Simulation summary

Calculations on rhombohedral SnHfGe₂ in R3m with PBEsol yield a formation energy from the elements of 0.29 eV/atom.
Calculations on trigonal Ge₂SbInTe₅ in P3m1 ((0001) plane strained biaxially by +2.4%) with r²SCAN+rVV10 yield a volume of 30.0 Å3/atom.
Calculations on trigonal Si₇C in P3m1 with PBEsol yield a formation energy from the elements of 0.23 eV/atom.
Calculations on Na4AgCl5 in Immm (-1.5% uniaxial strain along [010]) with GLLB-SC yield a calculated band gap of 5.10 eV.
With PBEsol, we obtain for BaPbSn2O6 in I4mm a volume of 13.9 Å3/atom.
Calculations on orthorhombic Al₃As₂Sb in Imm2 ((001) plane strained biaxially by +1%) with PBEsol yield a ΔE vs. the undeformed cell of 1.425 meV atom⁻¹ and an average in-plane stress (σ_xx + σ_yy)/2 (tensile > 0) of 0.932 GPa.
With PBE, we obtain for GaAl2As3 in P3m1 (on the lattice of GaAl2P3) a calculated minimum direct band gap of 1.662 eV.
With PBE+D3(BJ), we obtain for monoclinic WSTe in Cm a volume of 21.5 Å3/atom.
With PBE, we obtain for tetragonal MnFe₃Ni₄ in I4/mmm (ε_[001] = +1%, uniaxial) a magnetic moment of 1.65 Bohr magnetons per atom.
Calculations on monoclinic molybdenum diphosphide in C2/m ((001) plane strained biaxially by +1.5%) with PBE yield a volume of 15.1 Å3/atom.
Calculations on rock-salt lead selenide in Fm3̄m ((111) plane strained biaxially by +1%) with PET-OMAD-S (machine-learned potential) yield a volume of 28.6 Å3/atom. Measurements on unstrained PbSe (Fm-3m) find a volume of 28.71 Å³/atom (diffraction).
With PBEsol, we obtain for monoclinic GeSi₁₁ in Cm (under biaxial strain of -2.4% in the (001) plane, other dimensions fixed) a ΔE vs. the undeformed cell of 17.11 meV atom⁻¹ and an average in-plane stress (σ_xx + σ_yy)/2 (tensile > 0) of -5.889 GPa.